Within HSE06, CsRbCaFI3 (space group Imm2) is found to have a computed minimum vertical band gap of 4.528 eV.
Within PET-OMat-S (machine-learned potential), linzhiite (iron disilicide) ((001) biaxial strain, ε = -1.6%) is found to have an elastic strain energy of 7.823 meV atom⁻¹ and a ⟨σ$_∥$⟩ (tension positive) of -6.463 GPa.
In3Te2 (space group C2/m) was studied in r2SCAN, where its average volume per atom equals 31 Å^3/atom.
lithium strontium silver oxide (LiSr$_2$AgO$_4$) (space group P4/mmm, no. 123) (uniaxial [001] strain of +1.5%) was studied in PBEsol, where its average volume per atom equals 14 Å^3/atom.
ZrSn2S6 (space group C2/m) was studied in rVV10, where its average volume per atom equals 24 Å^3/atom.
Within r2SCAN, Si$_4$C$_3$Ge (space group I$\bar{4}$2m, no. 121) (under 7.5 GPa pressure) is found to have a lowest zone-center optical phonon frequency (negative if imaginary) of 224.7 cm-1.
calcium magnesium oxide (Ca$_2$MgO$_3$) (space group P$\bar{3}$m1, no. 164) was studied in PBEsol, where its hole eff. mass (directional harmonic avg.) equals 0.891 m_e, its Hill-averaged shear modulus G$_H$ equals 80.79 GPa, its VRH-averaged elastic modulus E equals 199.5 GPa, its stiffness matrix element C11 equals 225.4 GPa and its stiffness matrix element C12 equals 78.97 GPa.
Within HISS, Fe$_8$B$_3$C (space group P422, no. 89) is found to have a magnetization M of 1.9 μ_B/atom.
As measured, CdO (Fm-3m) has a volume of 12.95 Å³/atom (diffraction). monteponite (cadmium oxide) was studied in rVV10, where its average volume per atom equals 14 Å^3/atom.
SnTiGe2Te2 (space group P4mm) (+2.4% uniaxial strain along [001]) was studied in PBEsol+DMFT, where its maximum long-time d-shell magnetic moment in the paramagnetic phase equals 0.115 μ_B, its highest instantaneous on-site magnetic moment of the d electrons equals 1.624 μ_B and its quasiparticle mass enhancement factor m*/m$_b$ equals 1.071.
Measurements on unstrained VPt2 (Immm) find a volume of 14.39 Å³/atom (diffraction). MoPt2-type VPt2 (space group Immm) (-0.75% biaxial strain in the (010) plane) was studied in r²SCAN+SOC, where its average volume per atom equals 14 Å^3/atom.
Within PBEsol on HSE06 bands + spin-orbit coupling, potassium tin arsenide (KSnAs) (space group P3m1, no. 156) is found to have an electron mobility (directional average, 300 K) of 1374 cm² V⁻¹ s⁻¹, a μ$_e$ in the basal plane at 300 K of 1568 cm² V⁻¹ s⁻¹, an electron mobility parallel to c at 300 K of 987.6 cm² V⁻¹ s⁻¹, a one-third of the trace of the hole mobility tensor at 300 K of 86.39 cm² V⁻¹ s⁻¹, a μ$_h$ (⊥ c, 300 K) of 34.41 cm² V⁻¹ s⁻¹ and a c-axis hole mobility at 300 K of 190.3 cm² V⁻¹ s⁻¹.
chalcopyrite ZnGeSb$_2$ was studied in r2SCAN, where its average volume per atom equals 28 Å^3/atom.
CsScCdCl6 (space group P312) was studied in HSE06, where its E$_f$ equals -2.0 eV atom⁻¹.
rocksalt barium telluride (space group Fm$\bar{3}$m, no. 225) (under 0.5 GPa pressure) was studied in r2SCAN, where its computed minimum vertical band gap equals 2.328 eV.
Within PBEsol, NiAsS (nickel arsenic sulfide) (space group Pmn2$_1$, no. 31) is found to have a B$_0$ of 130 GPa.